- Cu2CrS4 [I-42m]: GW (G0W0@r2SCAN) calculated E$_{g}$^dir 1.35 eV, calculated minimum direct band gap with spin-orbit coupling 1.35 eV
- cesium silver indium chloride double perovskite [No. 225], using the r2SCAN-rVV10 relaxed structure: G0W0@PBE calculated E$_{g}$^dir 3.01 eV
- Te1 V1 [P4/nmm, no. 129]: HSE06 hybrid DFT calculated E$_{g}$^dir 0.95 eV
- Cr2 Fe1 Se4 [C2/m, no. 12]: HSE06 hybrid DFT calculated E$_{g}$^dir 1.50 eV
- Ba1 Fe1 Pr2 S5 [I4/mcm, no. 140]: HSE06 hybrid DFT (remark: 4f levels left out) calculated E$_{g}$^dir 1.76 eV
- Br5 K1 Ru1 [P$\bar{1}$, no. 2]: HSE06 hybrid DFT calculated E$_{g}$^dir 1.27 eV
- Ag4 Ge2 Hg1 S7 [Cc, no. 9]: GW (G0W0@r2SCAN) calculated E$_{g}$^dir 1.85 eV, calculated band gap in the presence of spin-orbit coupling 1.82 eV, calculated minimum direct band gap with spin-orbit coupling 1.83 eV
- orthorhombic Ru$_{2}$Si$_{3}$: GW (G0W0@r2SCAN) calculated E$_{g}$^dir 0.92 eV, calculated band gap in the presence of spin-orbit coupling 0.92 eV, calculated minimum direct band gap with spin-orbit coupling 0.92 eV [observed: band gap 0.84 eV (single crystal, photothermal deflection spectroscopy)]